{"formula": "monoclinic MnPd2", "sg": "No. 12", "xc": "SevenNet-0 (machine-learned potential)", "remark": "not the ground state", "cell volume per atom [Å3/atom]": 15.3}
{"formula": "tetragonal ordered TaW0.5Mo0.5", "sg": "No. 123", "xc": "HSE12s", "cell volume per atom [Å3/atom]": 16.6}
{"formula": "trigonal Ti3Sn2S5Se5", "sg": "No. 156", "case": "at 2 gigapascals", "xc": "rVV10", "cell volume per atom [Å3/atom]": 21.7}
{"formula": "orthorhombic tungsten(VI) oxide", "sg": "No. 57", "case": "ε_[100] = +1.5%, uniaxial", "xc": "WC", "cell volume per atom [Å3/atom]": 14.0, "measured": "unstrained WO3 (P21/c): volume 13.22 Å³/atom (diffraction)"}
{"formula": "TiIn3", "sg": "I4/mmm", "xc": "BEEF-vdW", "cell volume per atom [Å3/atom]": 22.0}
{"formula": "monoclinic CsKLi2ZrTe4", "sg": "No. 3", "xc": "HSE06", "cell volume per atom [Å3/atom]": 37.4}
{"formula": "Mg4LaAg", "sg": "P4/mmm", "xc": "HSE06", "cell volume per atom [Å3/atom]": 24.0}
{"formula": "MgHfAs2", "sg": "C2/m", "xc": "PBEsol", "cell volume per atom [Å3/atom]": 20.1}
{"formula": "rhombohedral Pt3Cu2", "sg": "No. 166", "case": "at 4 gigapascals", "xc": "HSE06", "cell volume per atom [Å3/atom]": 13.8}
{"formula": "triclinic CuNbVO6", "sg": "No. 1", "xc": "SevenNet-l3i5 (machine-learned potential)", "cell volume per atom [Å3/atom]": 14.5}
{"formula": "Ta3Ge5As", "sg": "C2", "xc": "optPBE-vdW", "cell volume per atom [Å3/atom]": 16.7}
{"formula": "TiSn3C4", "sg": "P3m1", "xc": "PET-OMAD-S (machine-learned potential)", "cell volume per atom [Å3/atom]": 15.2}